DFT results

At the GW (G₀W₀@PBE) level, tetragonal lead titanate [P4mm, No. 99] shows a theoretical band gap of 3.25 eV.
According to GW (G₀W₀@PBE), WMoS₂Se₂ [P6̄m2, No. 187] ((0001) in-plane biaxial strain of +0.5%) has a theoretical band gap of 1.22 eV. In the lab, WMoS2Se2 (alloy, P63/mmc) shows an optical gap of 1.74 eV (nanostructure, UV-Vis absorbance).
According to PBE+D3(BJ), orthorhombic silicon disulfide has a theoretical band gap of 2.62 eV.
According to LDA, W₂SSe₃ [P3m1, No. 156] (under uniaxial strain of +1.5% in the [11̄00] direction) has a theoretical band gap of 0.82 eV.
At the HSE06@PBE level, Rb₂AgSbO₄ [P2₁/m, No. 11] shows a theoretical band gap of 2.63 eV.
According to GGA-PBE, SnSiO₄ [C2, No. 5] has a theoretical band gap of 2.45 eV.
At the LDA level, rutile tin dioxide [P4₂/mnm, No. 136] (under uniaxial strain of -3% in the [001] direction) shows a theoretical band gap of 1.07 eV. Experiment gives unstrained SnO2 (rutile, P42/mnm) a band gap of 3.5 eV.
According to PW91, MgSnH3 [Cmcm] (on the lattice of MgTiH3) has a theoretical band gap of 0.00 eV.
At the r²SCAN level, an atomically thin sheet of BiSbSe₃ (strained +2% along both in-plane axes) shows a theoretical band gap of 0.72 eV.
At the GGA-PBEsol level, LiNbO3-type zinc metastannate ([112̄0] axis strained by +2%, remaining dimensions unchanged) shows a theoretical band gap of 1.05 eV. In experiments on unstrained ZnSnO3 (R3c), the band gap is 3.4 eV.
At the GGA-PBEsol level, Co₂Ni₅ [Immm, No. 71] shows a theoretical band gap of 0.00 eV.
According to GLLB-SC, Li2TaNbO6 [C2] (+2% uniaxial strain along [010]) has a theoretical band gap of 6.31 eV.
At the GGA-PBEsol level, SrPbZrOsO6 [I-4] shows a theoretical band gap of 0.00 eV.
According to GGA-PBE, Mg3SSe2 [Imm2] has a theoretical band gap of 2.64 eV.
According to AM05, Si₈C₃Ge₅ [Cm, No. 8] has a theoretical band gap of 0.00 eV.
According to GGA-PBE, dihafnium sulfide (Hf₂S) [P6₃/mmc, No. 194] ((112̄0) in-plane biaxial strain of -0.5%) has a theoretical band gap of 0.00 eV.
At the r²SCAN level, Ga₄C [R3̄m, No. 166] ((0001) plane strained biaxially by +1%, remaining dimensions unchanged) shows a theoretical band gap of 0.00 eV.
At the GGA-PBEsol level, MnFeNi₆ [Fm3̄m, No. 225] ((001) in-plane biaxial strain of -2.25%) shows a theoretical band gap of 0.00 eV.
At the r²SCAN level, Ni₃Cu₃Sn₂ [Pm, No. 6] (under uniaxial strain of +1% in the [100] direction) shows a theoretical band gap of 0.00 eV.
At the GGA-PBE level, Ta₄AlC₃ MAX phase shows a theoretical band gap of 0.00 eV. As measured, it has a band gap of 0 eV (β, metallic, no gap).
At the LDA level, a sheet of InGaSe2 shows a theoretical band gap of 1.70 eV.
According to GW (G₀W₀@LDA), strontium zirconate (SrZrO₃) [P4mm, No. 99] has a theoretical band gap of 5.28 eV.
At the r²SCAN level, ScNiAs [F4̄3m, No. 216] shows a theoretical band gap of 0.56 eV.
At the rSCAN level, AuGaAsCl [I212121] shows a theoretical band gap of 0.57 eV.